Simulation summary

PtAgPb in Imma, +1.5% shear strain between [010] and [100]; LDA; mean distance to the nearest neighbour: 2.797 Å; shortest distance from Pb to its first shell of neighbours: 3.004 Å; longest distance from Pb to its first shell of neighbours: 3.452 Å
AlTaS4 in Cmmm; PBEsol; volume: 19 Å³/atom
Cr₂IBr₅, ultrathin sheet, -2% biaxial strain in its plane; PBEsol; largest spin moment on one atom: 2.732 μB; energy relative to the unstrained cell: 4.752 meV/atom; mean in-plane stress, positive in tension: -0.904 N/m
SnPbSeTe in #31, at 6 GPa; rev-vdW-DF2; volume: 27 Å³/atom
MgCdZn₂O₄ in #1; PBE0; computed band gap: 3.2 eV
LiAgCS₃ in #9; PBE+D3(BJ) (remark: doubtful: it includes the strain energy of another functional's geometry); formation energy: -0.3 eV/atom
WC-type MoN in #187; optB88-vdW; volume: 10 Å³/atom; vs measured: MoN (P63mc): volume = 10.01 Å³/atom (diffraction)
Zn₂SSe in #160; PBEsol; density: 4.827 g/cm³; mean distance to the nearest neighbour: 2.350 Å; lattice constant a: 3.888 Å; lattice constant c: 19.07 Å; mean distance from the Zn site to its 4 nearest neighbours: 2.383 Å